[rVV10] CAl4Cl6O (R3m): frequency of the lowest Γ-point optical mode (negative values denote imaginary frequencies) = -87.17 cm-1
[r2SCAN+rVV10] C18H10Cl2N2O4 (P2_1/c): cell volume per atom = 9.9 Å³/atom [lab value: volume = 10.73 Å³/atom (305 K, diffraction)]
[HSE06+D3(BJ)] SnZnSe2 (P3m1): calculated minimum direct band gap = 0.856 eV, hole eff. mass (directional harmonic avg.) = 0.236 m_0
[r2SCAN meta-GGA] PtB2SiO6 (R-3): calculated density = 6.322 g/cm3, nearest-neighbor distance averaged over all atoms = 1.509 Å, lattice constant a = 4.590 Å, lattice parameter c = 14.72 Å, average distance from the Pt site to its 6 nearest neighbors = 2.288 Å
[v2-sregTM] HfZrTaTe6 (Cm): electronic density of states near the Fermi level (within about 0.2 eV) = 0.454 states/eV per atom
[rVV10] Bi2Te3-type In2Te3 (R-3m), ε_[11-20] = +2.25%, uniaxial: cell volume per atom = 32.4 Å³/atom [lab value: unstrained In2Te3 (F-43m): volume = 35.18 Å³/atom (diffraction)]
[HSE06+D3] ordered GaTe0.5S0.5 (P-6m2), P3m1 ordering, 0% unlike pairs (remark: doubtful: a label or description may not fit the structure that was computed): energy relative to the P63mc ordering = -0.739 meV atom⁻¹
[HSE06 hybrid DFT] Sr3Al2Sn4 (C2/m): calculated VBM–CBM gap = 0.00 eV
[HSEsol] MnRuBr6 (C2/m), -2.4% biaxial strain in the (010) plane: net spin moment = 0.87 μ_B/atom
[HSE06 hybrid DFT] Na2FeC5N6H4O3 (Pnnm), (001) biaxial strain, ε = -2%: calculated VBM–CBM gap = 4.02 eV [lab value: unstrained Na2FeC5N6H4O3 (Pnnm): optical gap = 2.45 eV (single crystal, along a, 100 K, polarized absorption)]
[EAM (force field)] Pt2Co3 (P-3m1) (remark: without LO-TO splitting): top zone-centre optical mode = 268 cm-1
[PBE0] GdBi2O4Cl (P4/mmm), (001) biaxial strain, ε = -3%: calculated VBM–CBM gap = 3.41 eV [lab value: unstrained GdBi2O4Cl (P4/mmm): band gap = 2.34 eV (powder, diffuse reflectance)]
[SevenNet-0 (machine-learned potential)] Cu2SiSe4 (I-42m), +0.8% biaxial strain in the (110) plane: total energy per atom referenced to zero strain = 0.533 meV atom⁻¹, mean in-plane normal stress in the tension-positive convention = 0.463 GPa
[DFT (PBEsol)] WTa2 (P-1): electronic density of states near the Fermi level (within about 0.2 eV) = 0.921 states/eV per atom
[HISS] Zn2MnPN4 (Amm2): average electron effective mass = 0.53 m_0
[HSE06 hybrid DFT] USi2 (I41/amd): cell volume per atom = 17.5 Å³/atom [lab value: volume = 18.14 Å³/atom (diffraction)]